First-principles data

HSE06 gives fergusonite LuNbO4 a calculated band gap of 5.30 eV.
HSE06 predicts that tetragonal ScNi2B2C (I4/mmm) has a calculated band gap of 0.00 eV. Experiment gives ScNi2B2C (I4/mmm) a band gap of 0 eV (a metal, no gap).
DD-r2SCANH gives tetragonal LiAgGa2S4 (I-4) a calculated band gap of 3.76 eV.
GAM predicts that a (100)-oriented film of Pd2Zn5 (thickness ≈ 13 Å, Li substituted for the outermost Zn) has a calculated band gap of 0.00 eV.
HSE06 predicts that a (10-10)-oriented film of Zr3O (thickness ≈ 8 Å, N substituted for the outermost O) has a calculated band gap of 0.00 eV.
HSE06 predicts that tetragonal Zr2O (P42/mnm) has a calculated band gap of 0.00 eV.
HLE17 predicts that trigonal RuPdPtO6 (P312) has a calculated band gap of 0.00 eV.
r2SCAN+D3(BJ)-ATM gives orthorhombic ScZnSn (Pnma) a calculated band gap of 0.00 eV.
HISS predicts that the (001) surface plane of orthorhombic KInS (Cmcm) (slab thickness = 9.0 Å) has a calculated band gap of 1.63 eV.
r2SCAN gives tetragonal Ru3Pt2NiAl2 (P4/mmm) a calculated band gap of 0.00 eV.
vdW-DF3-opt1 gives the (010) surface of LaY2Ni4Zn2 (C2/m) (8.2 Å film) a calculated band gap of 0.00 eV.
HSE06 predicts that the (11-20) surface plane of rhombohedral SrTiSb2 (R-3m) (slab thickness = 6.2 Å) has a calculated band gap of 0.00 eV.
N12-SX predicts that MgVO3 (Cmcm) has a calculated band gap of 3.91 eV.
rMS-RPBEl predicts that the (10-10) surface plane of hexagonal Ag5Se (P-62m) (slab thickness = 13.1 Å) has a calculated band gap of 0.00 eV.
HISS+SOC gives tetragonal LaIr2SnSb (P4/nmm) a calculated band gap of 0.00 eV.
rVV10 predicts that wurtzite GaP has a calculated band gap of 1.34 eV. In experiments on GaP (P63mc), the band gap is 2.19 eV (nanostructure, film, 10 K, photoluminescence excitation).